Calculated properties

Compound, Case, Method, Remark, Highest zone-center phonon frequency [cm⁻¹], measured
chalcopyrite GaAgS2, "biaxial ε∥ = -3%, (110) plane", HSE, without LO-TO splitting, 380, unstrained GaAgS2 (I-42d): highest zone-centre phonon 368 cm⁻¹ (a transverse E mode)